Calculated properties

## rutile GeO2 in P42/mnm, +2.25% biaxial strain in the (110) plane, other dimensions held
PBE results
remark: without LO-TO splitting
highest Γ-point phonon frequency: 742 cm-1
experiment: unstrained GeO2 (rutile-type, P42/mnm): highest zone-centre phonon = 873 cm⁻¹ (300 K, micro-Raman spectroscopy)

## ordered HgSe<sub>0.5</sub>Te<sub>0.5</sub> in P3m1, No. 156, on the lattice of Cd2SeTe
PET-OMat-S (machine-learned potential) results
remark: without LO-TO splitting
highest Γ-point phonon frequency: 154 cm-1

## ordered Ta<sub>0.5</sub>Nb<sub>0.5</sub>N in P4/mmm, No. 123
PBE results
remark: without LO-TO splitting
highest Γ-point phonon frequency: 480 cm-1

## Sc<sub>2</sub>H<sub>3</sub>P<sub>3</sub>O<sub>9</sub> in P6<sub>3</sub>/m, No. 176, +1.2% biaxial strain in the (0001) plane
SevenNet-0 (machine-learned potential) results
remark: without LO-TO splitting
highest Γ-point phonon frequency: 2353 cm-1